Computed values

Within PBEsol+DMFT, 3R-MoTe$_{2}$ (No. 160) (under biaxial strain of +1.5% in the (0001) plane) is found to have a largest paramagnetic-state d-shell local moment at long times of 0.000 Bohr magnetons and a largest instantaneous d-shell moment m$_{inst}$ of 1.796 Bohr magnetons. PbZn3SSe3 (Cm) (on the lattice of HgZn3SSe3) was studied in r²SCAN (remark: without LO-TO splitting), where its top zone-centre optical mode equals 335 cm⁻¹. bridgmanite (MgSiO$_{3}$) (No. 62) was studied in SCAN+rVV10, where its computed band gap equals 6.91 eV. Measurements on MgSiO3 (enstatite, Pbca) find a band gap of 8.8 eV (300 K, normal-incidence specular reflectance). scheelite-type HfGeO$_{4}$ (under biaxial strain of +1.2% in the (001) plane) was studied in PBEsol, where its volume per atom equals 10.4 Å3/atom. When unstrained HfGeO4 (I41/a) is measured, the volume is 10.34 Å³/atom (diffraction). tetragonal CdZn$_{4}$O$_{5}$ (No. 139) was studied in PBEsol, where its elastic constant C$_{33}$ equals 241.2 GPa, its elastic constant C$_{44}$ equals 66.72 GPa, its isotropic Poisson ratio (VRH) equals 0.342, its longitudinal acoustic velocity (polycrystalline average) equals 5.879 km s⁻¹, its shear sound speed (polycrystalline) equals 2.878 km s⁻¹ and its Debye temperature Θ$_{D}$ from the average sound velocity equals 440.1 K. Within PET-OMAD-S (machine-learned potential), rhombohedral In$_{3}$Ga$_{2}$As$_{4}$Bi (No. 160) is found to have a volume per atom of 27.7 Å3/atom. Within HISS, tetragonal PtAgCuAl (No. 131) is found to have a computed band gap of 0.00 eV. Within PET-OMat-S (machine-learned potential), hexagonal CoPd$_{5}$ (No. 189) (under biaxial strain of +2.25% in the (10$\bar{1}$0) plane) is found to have an E$_{strain}$ of 10.68 meV per atom and a mean in-plane stress (negative in compression) of 5.165 GPa. Within r²SCAN, orthorhombic Ga$_{2}$BP$_{3}$ (No. 36) (-1.5% [010] uniaxial strain) is found to have a volume per atom of 16.8 Å3/atom. Within r²SCAN, Ba3CaS4 (P4/mmm) is found to have a volume per atom of 31.0 Å3/atom. Within PET-MAD-S 1.6 (machine-learned potential), orthorhombic Al$_{3}$B$_{2}$As$_{5}$ (No. 44) (remark: without LO-TO splitting) is found to have a top zone-centre optical mode of 595 cm⁻¹. Within r²SCAN, monoclinic Tl$_{2}$HSeBr (No. 11) is found to have a directionally averaged hole effective mass (harmonic mean) of 0.866 m₀ and a highest phonon frequency at q = 0 for the cell used in the calculation of 2342 cm⁻¹. Within r²SCAN+SOC, Au4CuSi (P4/mmm) is found to have an E$_{form}$ of 0.05 eV atom⁻¹. orthorhombic K$_{2}$PtS$_{2}$ (No. 36) was studied in r²SCAN, where its ρ$_{calc}$ equals 4.503 g/cm³, its avg. NN distance r$_{NN}$ equals 2.701 Å, its a-axis lattice constant equals 3.625 Å, its b-axis lattice constant equals 11.57 Å, its c lattice constant equals 11.86 Å and its average distance between Pt and its 4 nearest neighbours equals 2.374 Å. Within r²SCAN+D3(BJ)-ATM, rhombohedral ZnHfO$_{3}$ (No. 148) is found to have a volume per atom of 11.5 Å3/atom. beta-BeO (+0.5% [001] uniaxial strain) was studied in r²SCAN, where its a-axis lattice constant equals 4.607 Å, its c lattice constant equals 2.699 Å, its ρ$_{calc}$ equals 2.901 g/cm³, its avg. NN distance r$_{NN}$ equals 1.618 Å, its min. Be–1NN distance equals 1.618 Å and its largest Be–ligand distance in the first coordination shell equals 1.674 Å. When unstrained BeO (beta, tetragonal, P42/mnm) is measured, the density is 2.69 g/cm³. When unstrained BeO (β, P42/mnm) is measured, a = 4.75, c = 2.74 Å. trigonal Na$_{3}$In$_{3}$SeS$_{5}$ (No. 157) (under 1.5 GPa) was studied in r²SCAN, where its wavenumber of the lowest-lying optical phonon at the Brillouin zone centre (negative if imaginary) equals 86.21 cm⁻¹. Within PBEsol, orthorhombic Ti$_{3}$NiPd$_{2}$Ge$_{3}$ (No. 38) (+1.5% [100] uniaxial strain) is found to have a computed band gap of 0.00 eV. Within PET-OMat-S (machine-learned potential), cubic Sr$_{2}$InTaO$_{6}$ (No. 225) is found to have a wavenumber of the lowest-lying optical phonon at the Brillouin zone centre (negative if imaginary) of -163.6 cm⁻¹. Within rev-vdW-DF2, CdHg2SnTe4 (I-4) is found to have an E$_{form}$ of -0.11 eV atom⁻¹. Within r²SCAN, trigonal LaPbSbO$_{6}$ (No. 149) is found to have a volume per atom of 14.9 Å3/atom. B2 AlRu (Pm-3m) was studied in PBEsol, where its N(E) within ~0.4 eV of E$_{F}$ equals 0.762 states/eV per atom, its G$_{VRH}$ equals 115.9 GPa, its Young's modulus E in the Hill approximation equals 295.9 GPa, its elastic constant C$_{11}$ equals 340.4 GPa, its elastic constant C$_{12}$ equals 160.3 GPa and its elastic constant C$_{44}$ equals 137.3 GPa. When it is measured, the shear modulus is 106 GPa (polycrystal, experimental column of Table 8) and the Young's modulus is 267 GPa (B2). hexagonal Zr$_{4}$AlSiN$_{2}$ (No. 187) was studied in PET-MAD-S 1.6 (machine-learned potential), where its elastic constant C$_{44}$ equals 121.5 GPa, its isotropic Poisson ratio (VRH) equals 0.231, its longitudinal acoustic velocity (polycrystalline average) equals 6.733 km s⁻¹, its shear sound speed (polycrystalline) equals 3.981 km s⁻¹ and its Debye temperature Θ$_{D}$ from the average sound velocity equals 520.9 K. Within PBEsol, GeSiO4 (I41md) (+2% uniaxial strain along [110]) is found to have a wavenumber of the lowest-lying optical phonon at the Brillouin zone centre (negative if imaginary) of 189.9 cm⁻¹, an orientation-averaged phonon thermal conductivity at 300 K of 27.19 W/m-K, a phonon thermal conductivity perpendicular to the c-axis at 300 K of 23.39 W/m-K, a c-axis component of the lattice thermal conductivity tensor at 300 K of 34.79 W/m-K and a direction-averaged lattice contribution to the thermal conductivity at 300 K with every element isotopically pure of 28.03 W/m-K.